At the PBE+D3(BJ) level, MoS8Ta4 (P-3m1, no. 164) shows a volume of 17 Å^3/atom.
According to revTPSS, MnNi (R-3m, no. 166) (remark: doubtful) has a volume of 10 Å^3/atom. In experiments on MnNi (P4/mmm), the volume is 11.89 Å³/atom (diffraction).
At the PBE+U level, K2MnFeF8 (P21/c) shows a volume of 15 Å^3/atom.
At the RPBE level, MoSi6W2 (C222, no. 21) (+1% biaxial strain in the (001) plane) shows a volume of 14 Å^3/atom.
At the MACE-MPA-0 (machine-learned potential) level, S4Se3Zn7 (R3m, no. 160) (+1.6% biaxial strain in the (0001) plane) shows a volume of 22 Å^3/atom.
At the PBE level, gray antimony (Sb) (-1.5% biaxial strain in the (0001) plane) shows a volume of 32 Å^3/atom. Experimentally, unstrained Sb (R-3m) has a volume of 30.20 Å³/atom (diffraction).
At the PBE level, CuInIr4O8 (F-43m, no. 216) (+2.4% uniaxial strain along [110]) shows a volume of 13 Å^3/atom.
At the PBEsol level, C2NbTa (P-6m2, no. 187) shows a volume of 13 Å^3/atom.
At the PET-OMAD-S (machine-learned potential) level, Ti2VCN2 (P3m1) shows a volume of 9 Å^3/atom.
According to PBEsol, Al5In3Sb8 (Cm, no. 8) (+1% biaxial strain in the (010) plane) has a volume of 31 Å^3/atom.
According to RPBE, FeMnNi2 (P4/mmm, no. 123) (-3% biaxial strain in the (001) plane) has a volume of 11 Å^3/atom.
At the rigid-ion Morse (force field) level, Ba2O6SnTi (Fm-3m, no. 225) (+0.8% biaxial strain in the (001) plane) shows a volume of 14 Å^3/atom.
At the r2SCAN level, C2NbSi (P3m1, no. 156) (-1% biaxial strain in the (0001) plane) shows a volume of 12 Å^3/atom.
At the PBE level, As2BGa2Sb (Cm, no. 8) shows a volume of 22 Å^3/atom.
According to r2SCAN, InAgO (Cmme) (remark: doubtful: it relaxed to a cell whose proportions differ from the given one's by over 8%) has a volume of 19 Å^3/atom.
At the PBE level, AlGaIn2Sb4 (Cm, no. 8) shows a volume of 33 Å^3/atom.
At the PBE level, IrNi3Si4 (Pm, no. 6) shows a volume of 13 Å^3/atom.
According to LDA, Ge2SiSn (P3m1, no. 156) has a volume of 24 Å^3/atom.
At the PET-OMat-S (machine-learned potential) level, Rb2NiF6 (Fm-3m) shows a volume of 18 Å^3/atom. In the lab, it shows a volume of 16.83 Å³/atom (diffraction).
At the PET-MAD-S 1.6+D3(BJ) (machine-learned potential) level, O4TiZr (C2/m, no. 12) (-1% biaxial strain in the (001) plane) shows a volume of 13 Å^3/atom.
According to PET-OMat-S (machine-learned potential), MgMnGe (P4/nmm) (-1.5% uniaxial strain along [001]) has a volume of 16 Å^3/atom. In the lab, unstrained MgMnGe (P4/nmm) shows a volume of 17.14 Å³/atom (diffraction).
At the LDA level, B2N3Sc (Fmm2, no. 42) shows a volume of 11 Å^3/atom.
According to PBE, MgO5SiSn (Amm2, no. 38) (+0.8% uniaxial strain along [001]) has a volume of 12 Å^3/atom.
According to SevenNet-l3i5 (machine-learned potential), CoMoNi2 (F-43m, no. 216) has a volume of 12 Å^3/atom.
According to LDA, MoO9W2 (P-3m1, no. 164) has a volume of 14 Å^3/atom.
According to AM05, Ge5P8Si (Pm, no. 6) (at 2 GPa) has a volume of 22 Å^3/atom.
According to PET-MAD-S 1.6 (machine-learned potential), BaCdBiF (P4/nmm) has a volume of 27 Å^3/atom.
At the SevenNet-l3i5 (machine-learned potential) level, SnSi4C5 (P3m1) (+3% uniaxial strain along [1-100]) shows a volume of 12 Å^3/atom.
At the PBE level, Ni4SiSn (P-6m2, no. 187) shows a volume of 13 Å^3/atom.
According to SevenNet-0 (machine-learned potential), CoPb3S4 (Cmmm, no. 65) (remark: not the ground state) has a volume of 23 Å^3/atom.
According to r2SCAN, Ag3YBr6 (Fm-3m) has a volume of 33 Å^3/atom.
At the PBEsol level, As2NbTa (Imm2, no. 44) (+2.4% biaxial strain in the (100) plane) shows a volume of 18 Å^3/atom.